{"formula": "Nb1 Pt1", "sg": "#38", "case": "+1% uniaxial strain along [001]", "xc": "PET-MAD-S 1.6 (machine-learned potential)", "strain energy per atom [meV/atom]": 0.699, "uniaxial stress σ (positive in tension) [GPa]": 1.397}
{"formula": "ordered Mo2Si0.5Ge0.5", "sg": "#97", "xc": "r2SCAN-L", "volume [Å³ per atom]": 15}
{"formula": "As1 Hg1 In1 Se1", "sg": "#8", "xc": "PET-OMat-S (machine-learned potential)", "volume [Å³ per atom]": 30}
{"formula": "TaTi2N3", "sg": "P63mc", "xc": "MACE-MPA-0 (machine-learned potential)", "remark": "without LO-TO splitting", "maximum zone-center phonon frequency (no LO-TO splitting) [cm⁻¹]": 595}
{"formula": "zinc-blende magnesium selenide", "sg": "#216", "xc": "LDA", "static dielectric constant": 7}
{"formula": "ordered CsNa1.5Li0.5Sb0.5As0.5", "sg": "#6", "xc": "PBEsol+D3", "remark": "doubtful", "harmonic mean of the directional hole effective masses [mₑ]": 0.312}
{"formula": "Co1 Si1 Ta4", "sg": "#97", "xc": "vdW-DF3-opt2", "density of states N(E) averaged over approximately EF ± 0.4 eV [states/eV per atom]": 0.840}
{"formula": "Al1 P1 Ru2", "sg": "#123", "xc": "PET-MAD-S 1.6 (machine-learned potential)", "remark": "without LO-TO splitting", "maximum zone-center phonon frequency (no LO-TO splitting) [cm⁻¹]": 413}
{"formula": "ordered Fe3Sn0.5Ge0.5", "sg": "#123", "case": "on the lattice of Fe6AlGe", "xc": "PET-OMat-S (machine-learned potential)", "remark": "without LO-TO splitting", "maximum zone-center phonon frequency (no LO-TO splitting) [cm⁻¹]": 297}
{"formula": "copper", "sg": "#225", "case": "-1% uniaxial strain along [001]", "xc": "HISS", "computed energy gap [eV]": 0.0, "observed": "unstrained Cu (Fm-3m): band gap = 0 eV (a metal, no gap)"}
{"formula": "HfIr2Si2", "sg": "I4/mmm", "case": "on the lattice of HfNi2Si2", "xc": "PET-OMat-S (machine-learned potential)", "lowest zone-center optical phonon frequency (negative if imaginary) [cm⁻¹]": 73.36}
{"formula": "Ga1 Ir3 Y2", "sg": "#166", "xc": "PBEsol", "C33 [GPa]": 286.6, "C44 [GPa]": 45.41, "polarization-averaged intraband plasma energy [eV]": 3.891, "intraband plasma frequency ωp (E ∥ ab) [eV]": 3.240, "Drude plasma frequency for light polarized along c [eV]": 4.943, "ρ × λ (directional average) [10⁻¹⁶ Ω m²]": 15.06}
{"formula": "indium orthovanadate", "sg": "#63", "case": "+0.75% biaxial strain in the (100) plane", "xc": "DD-r2SCANH", "computed smallest direct gap [eV]": 5.899}
{"formula": "Cu2 Li1 Pt1 Ti8", "sg": "#12", "xc": "r2SCAN", "Li–neighbour distance averaged over the 12 closest atoms [angstrom]": 2.797, "Pt–neighbour distance averaged over the 12 closest atoms [angstrom]": 2.807}
{"formula": "Au1 Li1 O2 Te2 Y2", "sg": "#115", "case": "+2.4% uniaxial strain along [100], other dimensions held", "xc": "r2SCAN", "strain energy per atom [meV/atom]": 4.940, "uniaxial stress σ (positive in tension) [GPa]": 3.253}
{"formula": "Au1 Cu1 Se4 Si1 Zn1", "sg": "#82", "xc": "r2SCAN", "lowest zone-center optical phonon frequency (negative if imaginary) [cm⁻¹]": 14.68}
{"formula": "Ca1 Mg7 O8", "sg": "#156", "xc": "PBEsol", "electron band mass [mₑ]": 0.34}
{"formula": "Ga1 Ni4 Ti1", "sg": "#216", "xc": "BEEF-vdW", "density of states N(E) averaged over approximately EF ± 0.2 eV [states/eV per atom]": 0.959}
{"formula": "In1 Ti5", "sg": "#189", "case": "-0.5% biaxial strain in the (0001) plane", "xc": "SevenNet-l3i5 (machine-learned potential)", "lowest zone-center optical phonon frequency (negative if imaginary) [cm⁻¹]": 60.16}
{"formula": "Ag1 F6 V1", "sg": "#12", "case": "-1% uniaxial strain along [010]", "xc": "PBEsol", "computed energy gap [eV]": 1.1}
{"formula": "CdZn6Te7", "sg": "R3m", "xc": "PET-OMAD-S (machine-learned potential)", "remark": "without LO-TO splitting", "maximum zone-center phonon frequency (no LO-TO splitting) [cm⁻¹]": 200}
{"formula": "KHCl2", "sg": "C2/c", "xc": "r2SCAN", "average distance from the Cl site to the atoms in its nearest-neighbour shell [angstrom]": 1.554}
{"formula": "Hf2 S2 Se2 Te2 Zr1", "sg": "#12", "xc": "r2SCAN+D3(BJ)", "density of states N(E) averaged over approximately EF ± 0.4 eV [states/eV per atom]": 0.141, "highest phonon frequency at q = 0 for the cell used in the calculation [cm⁻¹]": 316.2, "alloy formation enthalpy from the C2/m parent compounds Hf3S2Se2Te2 and Zr3S2Se2Te2 [meV/atom]": -7.426}
{"formula": "Au1 Co1 Na2 O4", "sg": "#8", "case": "-0.75% biaxial strain in the (100) plane", "xc": "OFR2", "maximum spin magnetic moment on a single atom [μB]": 1.558}
{"formula": "NbMo2Si6", "sg": "C222", "xc": "r2SCAN", "remark": "without LO-TO splitting", "maximum zone-center phonon frequency (no LO-TO splitting) [cm⁻¹]": 424}
{"formula": "Al2 Ca1 O6 Ti1", "sg": "#148", "xc": "HSE06", "electron band mass [mₑ]": 2.39}
{"formula": "Ag1 Co1 Ir1", "sg": "#107", "case": "on the lattice of CoNiAg", "xc": "PBEsol", "density of states N(E) averaged over approximately EF ± 0.2 eV [states/eV per atom]": 1.124, "average Fermi velocity [10⁵ m/s]": 2.902, "spin polarization near the Fermi level [%]": 6.00, "maximum spin magnetic moment on a single atom [μB]": 0.983}
{"formula": "Al5 Co1 Ta2", "sg": "#65", "xc": "optB86b-vdW", "remark": "not the ground state; doubtful: it includes the strain energy of another functional's geometry", "alloy formation enthalpy from the I4/mmm parent compounds TaAl3 and TaCo3 [meV/atom]": 123.0}
{"formula": "F6 Rb3 Zn1", "sg": "#2", "case": "on the lattice of K3ZnF6", "xc": "PBEsol", "remark": "without LO-TO splitting", "maximum zone-center phonon frequency (no LO-TO splitting) [cm⁻¹]": 479}
{"formula": "InAlB2N4", "sg": "Pm", "xc": "HSE06", "computed energy gap [eV]": 3.5}
{"formula": "boron nitride", "sg": "#187", "case": "at 3 GPa", "xc": "rev-vdW-DF2", "remark": "without LO-TO splitting", "maximum zone-center phonon frequency (no LO-TO splitting) [cm⁻¹]": 1367, "observed": "BN (hexagonal layered (h-BN), P63/mmc) at ambient pressure: highest zone-centre phonon = 1365 cm⁻¹ (powder, Raman spectroscopy)"}
{"formula": "Mg1 O6 Zn5", "sg": "#156", "xc": "r2SCAN", "remark": "without LO-TO splitting", "maximum zone-center phonon frequency (no LO-TO splitting) [cm⁻¹]": 620}